First-principles data

| Crystal | Space group | System | experiment | Theory | Remark | Result |
|---|---|---|---|---|---|---|
| orthorhombic MnNi₂O₃ | Immm | - | - | r²SCAN | - | magnetic moment per atom 0.00 Bohr magnetons per atom |
| orthorhombic TaWAs₂ | Pmm2 | - | - | GGA-PBEsol | - | near-Fermi-level density of states (DOS, window half-width ≈ 0.2 eV) 0.411 states/eV per atom; mean Fermi speed 4.405 10⁵ m/s |
| rhombohedral ScGaO₃ | R3c | - | - | DFT-LDA | - | volume 10.4 Å^3/atom |
| anti-CdCl2-type Cs₂O | - | (0001) plane strained biaxially by -1% | - | GGA-PBEsol | - | strain energy Es 0.695 meV atom⁻¹; average in-plane stress (tensile positive) -0.294 GPa |
| rhombohedral Ta₂NbWC₄ | R3m | strained +3% in shear between [11̄00] and [112̄0] | - | PET-MAD-S 1.6 (machine-learned potential) | - | strain energy Es 4.295 meV atom⁻¹; shear stress 4.318 GPa |
| cubic Sr₂HfTiO₆ | Fm3̄m | - | - | GGA-PBE | - | volume 13.2 Å^3/atom |
| rhombohedral Mn₂Te₃ | R3̄c | (0001) plane strained biaxially by +1.6% | - | GGA-PBEsol | - | near-Fermi-level density of states (DOS, window half-width ≈ 0.2 eV) 0.734 states/eV per atom; maximum atom-resolved spin moment 2.903 μB; strain energy Es 2.455 meV atom⁻¹; average in-plane stress (tensile positive) 1.139 GPa |
| beta-K₂CO₃ | - | - | - | r²SCAN | - | electron effective mass 0.59 m_e |
| tetragonal CsRbF₂ | P4/mmm | - | - | PET-MAD-S 1.6 (machine-learned potential) | - | G_VRH 12.48 GPa; Hill-averaged Young's modulus 32.32 GPa; elastic stiffness constant C11 42.81 GPa; elastic stiffness constant C12 24.70 GPa; elastic stiffness constant C13 11.57 GPa; elastic stiffness constant C33 54.42 GPa |
| Ruddlesden-Popper Sr2SnO4 | I4/mmm | +1.6% biaxial strain in the (110) plane, other dimensions held | - | GGA-PBEsol | - | strain energy Es 6.176 meV atom⁻¹; average in-plane stress (tensile positive) 4.314 GPa |
| In2AlP2As | P3m1 | - | - | GFN1-xTB (tight binding) | - | G_VRH 23.04 GPa; Hill-averaged Young's modulus 61.61 GPa; elastic stiffness constant C11 95.91 GPa; elastic stiffness constant C12 48.01 GPa; elastic stiffness constant C13 42.60 GPa; elastic stiffness constant C33 109.1 GPa |
| hexagonal ZnSnN₂ | P6̄m2 | - | - | r2SCAN+D3(BJ)-ATM | - | near-Fermi-level density of states (DOS, window half-width ≈ 0.2 eV) 0.233 states/eV per atom; mean Fermi speed 2.986 10⁵ m/s |
| trigonal Cd₆S₃Se₂Te | P3m1 | biaxially strained by +1.5% in the (0001) plane, cell otherwise fixed | - | TASK | - | calculated bandgap 1.19 eV |
| trigonal La₃C₂I | P3̄m1 | - | - | GGA-PBE | - | volume 25.4 Å^3/atom |
| Hf2SSe3 | P-3m1 | P-3m1 order with 25% unlike pairs | - | DFT-LDA | doubtful: it includes the strain energy of another functional's geometry | relative energy E_rel (reference: P3m1 ordering) 0.131 meV atom⁻¹ |
| NbW | Cmmm | at 12 GPa | - | PET-OMat-S (machine-learned potential) | - | minimum optical phonon frequency ω_min at the Γ point (imaginary modes negative) 161.4 cm^-1 |
| Mg3ZnO4 | P4/mmm | - | - | rigid-ion Morse (force field) | - | bulk elastic modulus 173 GPa |
| MoAlB MAB phase | - | at 10 gigapascals | - | r²SCAN | - | near-Fermi-level density of states (DOS, window half-width ≈ 0.2 eV) 0.206 states/eV per atom |
| hexagonal HfAl | P6̄m2 | - | HfAl (Cmcm): formation enthalpy -79.79 kJ/mol, or -0.4135 eV/atom (direct synthesis calorimetry) | GGA-PBEsol | - | formation energy from the elements -0.20 eV per atom |
| tetragonal Zr₂HfCN₂ | I4/mmm | at the lattice parameters of Ti₂HfCN₂ | - | GGA-PBEsol | - | near-Fermi-level density of states (DOS, window half-width ≈ 0.2 eV) 0.237 states/eV per atom |
| w-BN | - | - | BN (hexagonal (h-BN), P63/mmc): smallest direct gap 6.4 eV (film, 300 K, photocurrent spectroscopy) | HSE | - | calculated lowest direct bandgap 9.894 eV |
| AlB2-type ScB₂ | - | - | - | GGA-PBEsol | - | minimum optical phonon frequency ω_min at the Γ point (imaginary modes negative) 426.2 cm^-1 |
| trigonal TiCrC | P3m1 | - | - | MACE-MPA-0 (machine-learned potential) | - | volume 11.2 Å^3/atom |
| orthorhombic NiSi | Pmmn | - | - | RPBE | - | near-Fermi-level density of states (DOS, window half-width ≈ 0.2 eV) 0.269 states/eV per atom; mean Fermi speed 5.747 10⁵ m/s |